Calculated properties

| crystal | space group | case | method | remark | result | expt. |
|---|---|---|---|---|---|---|
| Cs2HgPbF6 | P4/mmm | 1 + 1 superlattice | PBE | - | mean electronic relative permittivity 3.084; long-wavelength refractive index (mean over directions) 1.756 | - |
| V6NiSi | Pm-3 | 1 + 1 superlattice | PBE | - | largest spin moment on one atom 0.229 μB | - |
| CsKNa2Au4 | Pmmm | 3 + 3 superlattice | MACE-MPA-0 (machine-learned potential) | - | formation energy -0.27 eV/atom | - |
| Ga3AlP2SbAs | Cm | 3 + 3 superlattice | r²SCAN | - | mean distance from Sb to its 4 nearest neighbours 2.579 Å; mean distance from As to its 4 nearest neighbours 2.461 Å | - |
| In2GaAlAs2P2 | Pmm2 | 2 + 2 superlattice | LDA | - | mean distance from P to its 4 nearest neighbours 2.453 Å | - |
| LaYLuAlO6 | R3 | 1 + 1 superlattice | PBEsol | - | hole mass (harmonic mean over directions) 2.682 m_e | - |
| cubic strontium zirconium oxide | - | - | PBEsol | - | density 5.347 g/cm³; mean distance to the nearest neighbour 2.236 Å; lattice constant a 4.130 Å; mean distance from Zr to its 6 nearest neighbours 2.065 Å | density = 5.48 g/cm³ (cubic, theoretical density), a = 4.154 Å (cubic perovskite, high-temperature phase, stable above 1360 K) |
| GaSe (gallium(II) selenide) | - | nanosheet, two layers, turned 180°, Se over a hollow | PBEsol+D3(BJ) | - | electron affinity 3.70 eV | - |
| VS2 (vanadium disulfide) | - | nanosheet, two layers, parallel, S over V | PBE+D3(BJ) | - | work function 5.96 eV | - |
| WSeTe | - | nanosheet, two layers, turned 180°, Te over W | LDA | doubtful | electron affinity 4.76 eV | - |
| WSTe | - | sheet | HSE06@PBE | - | calculated band gap 1.85 eV | - |
| WGeSi | Cmmm | - | r²SCAN | - | formation energy -0.06 eV/atom | - |
| NaNbO3 | Amm2 | - | PBEsol | doubtful | hole mass (harmonic mean over directions) 1.601 m_e | - |
| FeCoNi | I4mm | - | PBE | - | density of states within about 0.4 eV of the Fermi level 1.026 states/eV per atom; spin polarisation near the Fermi level -58.15 %; largest spin moment on one atom 2.600 μB | - |
| GeCAs2O | Cc | - | MACE-MPA-0 (machine-learned potential) | - | volume 17.9 Å³/atom | - |
| CdCl2 | - | sheet, two layers, turned 180°, Cl over Cl | SCAN | - | electron affinity 4.00 eV | - |
| Pd2GeSi | Pmn21 | - | MACE-MPA-0 (machine-learned potential) | - | volume 15.5 Å³/atom | - |
| SiO2 | Fd-3m | - | MACE-MPA-0 (machine-learned potential) | - | volume 17.3 Å³/atom | volume = 15.04 Å³/atom (diffraction) |
| AlGaN2 | P3m1 | 2 + 2 superlattice | PBE | - | density 4.624 g/cm³; mean distance to the nearest neighbour 1.925 Å; lattice constant a 3.173 Å; lattice constant c 10.28 Å; mean distance from Ga to its 4 nearest neighbours 1.957 Å; mean distance from Al to its 4 nearest neighbours 1.919 Å | - |
| L10 NiPd | - | 1 + 1 superlattice | PBEsol | - | resistivity times mean free path, ρλ (mean over directions) 4.437 10⁻¹⁶ Ω m²; resistivity times mean free path, ρλ (in the basal plane) 4.373 10⁻¹⁶ Ω m²; resistivity times mean free path, ρλ (along c) 4.570 10⁻¹⁶ Ω m² | - |
| Cd4AsPCl2 | Pm | 1 + 1 superlattice | PET-MAD-S 1.6 (machine-learned potential) | - | formation energy -0.52 eV/atom | - |
| SnSb2Te4 | - | nanosheet, two layers, parallel, Te over Te | rVV10 | - | electron affinity 4.49 eV | - |
| Na2BiSbS3Te | Cm | 1 + 1 superlattice | HSE06 | - | calculated band gap 1.40 eV | - |
| BaSrTi2O6 (BST50) | Pmma | 2 + 2 superlattice | GLLB-SC | doubtful | hole mass (harmonic mean over directions) 1.346 m_e | - |
| Si3H | - | nanosheet, two layers, parallel, H over a hollow | rev-vdW-DF2 | - | binding energy of the two layers 0.211 J/m² | - |
| Ti4P2IBr | P-6m2 | 1 + 1 superlattice | PET-OMat-S (machine-learned potential) | - | shear modulus (Hill average) 57.40 GPa; Young's modulus (Hill average) 140.7 GPa; elastic constant C11 153.3 GPa; elastic constant C12 52.78 GPa; elastic constant C13 48.49 GPa; elastic constant C33 161.7 GPa | - |
| TiSnS4 | P3m1 | - | GW (G0W0 from PBE) | - | calculated band gap 1.25 eV | - |
| TaNbCN | Pmm2 | 1 + 1 superlattice | PBEsol | - | formation energy -0.84 eV/atom | - |
| ZrS2 (zirconium(IV) sulfide) | - | nanosheet, two layers, turned 180°, S over a deeper S | PBE+D3(BJ) | - | electron affinity 5.32 eV | - |
| MAX-phase V2GaN | - | - | PBEsol | - | density of states within about 0.4 eV of the Fermi level 0.752 states/eV per atom | - |
| TiNiCo2Si2 | Pmc21 | 1 + 1 superlattice | PBEsol | - | formation energy -0.66 eV/atom | - |
| ZnHfO3 | R-3c | - | mBJ | - | mean electron effective mass 0.46 m_e | - |